formula; symmetry; system; expt.; method; remark; result
Bi₃SbTe₆; Cm, no. 8; 2D form, N = 2 layers; -; r²SCAN+D4; -; hole mass (harmonic mean over directions) 0.675 m_e
AgCuAl₂ (1 0 0); Imm2, no. 44; 7.3 Å thick; -; GGA-PBE; doubtful; density of states within about 0.2 eV of the Fermi level 0.236 states/eV per atom
fluorite CaF₂; -; neutral Ca-site vacancy, 24 atoms/cell; -; GGA-PBEsol; -; "net spin moment of the cell 2 μB; largest spin moment on one atom 0.164 μB"
NbP; I4₁md, no. 109; Se replacing P, site fraction 1/18; -; GGA-PBEsol; -; "lattice constant a 3.319 Å; lattice constant c 11.37 Å; mean distance from the doped site to its 6 nearest neighbours 2.571 Å; change in volume per atom 0.631 %"
Al₄TeSe₂S; P3m1, no. 156; I replacing Se (site 2 of 2), site fraction 1/8; -; LDA; doubtful: the moment doesn't fit the electron count, so bands are partly filled on this k-mesh; "net spin moment of the cell 0.557 μB; largest spin moment on one atom 0.025 μB"
Be₂Li; Fd-3m, no. 227; neutral Be-site vacancy, Be-rich limit, 48-atom supercell; -; PET-MAD-S 1.6 (machine-learned potential); -; defect formation energy 1.32 eV
SbBr₃; C2/m, no. 12; 2D form, N = 2 layers; -; vdW-DF; -; electron affinity 4.71 eV
TaW3CN3; P3m1; -; -; PET-OMat-S (machine-learned potential); -; "elastic constant C44 215.3 GPa; highest zone-centre vibration of the computed cell 670.7 cm⁻¹"
Al₃PAs₂; P3m1, no. 156; -; -; MACE-MPA-0+D3(BJ) (machine-learned potential); -; energy of formation -0.47 eV/atom
CaBiS₂F; -; Br replacing S (4-fold site) in a sheet, dopant: Br, 12.5%; -; WC; doubtful; work function 5.29 eV
MoCr2Ge6; C222; neutral Ge vacancy (next to 2 Cr, 5 Ge and 3 Mo), 36-atom cell; -; GGA-PBE; doubtful: the moment doesn't fit the electron count, so bands are partly filled on this k-mesh; "net spin moment of the cell 3.852 μB; largest spin moment on one atom 0.940 μB"
Pb2SSe; R-3m; -; PbS0.5Se0.5 (alloy, Fm-3m): band gap = 0.33 eV (300 K); HSE; -; calculated band gap 0.93 eV
Ge₂SSe₃; C2, no. 5; Br replacing Se (site 1 of 2), 1-in-18 doping, with +2% equibiaxial strain parallel to (100), a {001} plane of the underlying tetragonal lattice; -; GGA-PBEsol; -; "net spin moment of the cell 0.977 μB; largest spin moment on one atom 0.079 μB"
Hg4ZnSe5; Cm; neutral Se vacancy (site 2 of 5), 30-atom cell; -; GGA-PBEsol; -; "mean outward shift of the defect site's first shell of neighbours -0.172 Å; largest shift of a host atom 1.940 Å"
PbSnSTe; R3m; Ga substituting for Pb, 14.3% Ga; -; LDA; -; calculated gap between filled and empty levels 0.000 eV
KLaTiO₄ (1 0 0); P4/nmm, no. 129; 9.5 Å thick; -; GGA-PBEsol; -; electron affinity 1.97 eV
Ba₃Sr; P6₃/mmc, no. 194; neutral interstitial N, 24 atoms/cell; -; GGA-PBEsol; -; density of states within about 0.4 eV of the Fermi level 1.581 states/eV per atom
SiC7; P-42m; neutral Si vacancy, under +0.8% of biaxial strain in the (001) plane, 32-atom cell, C-rich; -; PW91; doubtful: it includes the strain energy of another functional's geometry; defect formation energy 7.61 eV
Ga2AsP; Cm; (010) surface, 5.9 Å film; -; PBE+D3(BJ); -; electron affinity 4.51 eV
HfTi4S3Se7; P3m1; -; -; PBE+D3(BJ); -; density of states within about 0.4 eV of the Fermi level 0.278 states/eV per atom
Fe₂Ni (0001); P-3m1, no. 164; 9.7 Å thick; -; GGA-PBEsol; -; work function 4.09 eV
monoclinic NbTe2; C2/m; -; a = 19.39, b = 3.642, c = 9.375 Å (distorted 1T (1T') monoclinic, 300 K, X-ray diffraction, on the paper's own axes), density = 7.37 g/cm³ (monoclinic, distorted octahedral); GGA-PBEsol; -; "lattice constant a 14.45 Å; lattice constant b 3.594 Å; lattice constant c 9.239 Å; density 7.686 g/cm³; mean distance to the nearest neighbour 2.727 Å; β of the conventional cell 109.9 °"
AlN; -; (0001) film, about 15 Å thick, with Sc for the outermost Al; -; GGA-PBEsol; -; electron affinity 1.10 eV
Ti₄CN₃; Cmmm, no. 65; neutral C-on-N antisite defect (site 1 of 2), 32 atoms/cell; -; AM05; -; density of states within about 0.4 eV of the Fermi level 0.351 states/eV per atom